## Au4HfMgZn2 (P4/mmm)
optB88-vdW results
density of states within about 0.2 eV of the Fermi level: 0.373 states/eV per atom

## AlOPSe3 (P1)
DFT (PBEsol) results
elastic Debye temperature: 238.7 K

## MnPtO4 (P-1)
optB88-vdW results
net moment: 0.00 μB/atom

## Ge4Si (C2/m)
DFT (PBEsol) results
volume: 22.2 Å³/atom

## AsI6Li2Tl (R-3), +1% strain applied along the [0001] axis
evGW0@r2SCAN results
calculated band gap: 3.27 eV

## hcp Ru (P63/mmc), -1.5% uniaxial strain along [0001]
MACE-MPA-0 (machine-learned potential) results
volume: 13.8 Å³/atom
measured: unstrained Ru (P63/mmc): volume 13.57 Å³/atom (diffraction)

## AsGa4P3 (P3m1), biaxial ε_∥ = -1%, (11-20) plane
DFT-LDA results
calculated smallest direct gap: 0.854 eV

## AgCuIn4Sn4 (Amm2)
SOGGA results
volume: 22.8 Å³/atom